| formula | symmetry | method | remark | result | expt. |
|---|---|---|---|---|---|
| orthorhombic Al5Co6Mn | Cmmm | r2SCAN | - | max. atomic moment 3.19 μ_B; saturation magnetisation μ_0M_s 0.00 T; abs(P(E_F)) 0.00 %; magnetic energy difference ΔE = E_other − E_FM (lowest-energy other order) -11 meV per magnetic atom | - |
| triclinic MoIn8Mg7F40 | P-1 | r2SCAN0 | the magnetic order is undecided | max. atomic moment 1.69 μ_B; saturation magnetisation μ_0M_s 0.05 T | - |
| A-site-ordered spinel Cr4GaCuS8 | - | r2SCAN | - | max. atomic moment 2.73 μ_B; saturation magnetisation μ_0M_s 0.00 T; magnetic energy difference ΔE = E_other − E_FM (lowest-energy other order) -3 meV per magnetic atom | ordered moment = 2.47 μB (for Cr, 2 K, powder neutron diffraction) |
| cubic Pd24Co7Zr | Pm-3m | r2SCAN | the magnetic order is undecided | max. atomic moment 2.40 μ_B; saturation magnetisation μ_0M_s 0.08 T; abs(P(E_F)) 12 %; magnetic energy difference ΔE = E_other − E_FM (lowest-energy other order) -20 meV per magnetic atom | - |
| monoclinic Sn8ZrPb7Te16 | C2/m | r2SCAN+rVV10 | the magnetic order is undecided | max. atomic moment 0.66 μ_B; saturation magnetisation μ_0M_s 0.00 T; abs(P(E_F)) 0.00 % | - |
| trigonal Mn2CuO6 | P-31m | r2SCAN+U | - | max. atomic moment 2.52 μ_B; saturation magnetisation μ_0M_s 0.41 T; abs(P(E_F)) 100 %; magnetic energy difference ΔE = E_other − E_FM (lowest-energy other order) -67 meV per magnetic atom | - |
| triclinic Fe5P4O16 | P-1 | r2SCAN | - | max. atomic moment 3.65 μ_B; saturation magnetisation μ_0M_s 0.00 T; magnetic energy difference ΔE = E_other − E_FM (lowest-energy other order) -35 meV per magnetic atom | - |
| orthorhombic Al20NiY11O48 | F222 | r2SCAN | the magnetic order is undecided | max. atomic moment 1.95 μ_B; saturation magnetisation μ_0M_s 0.04 T; magnetic energy difference ΔE = E_other − E_FM (lowest-energy other order) 0.0 meV per magnetic atom | - |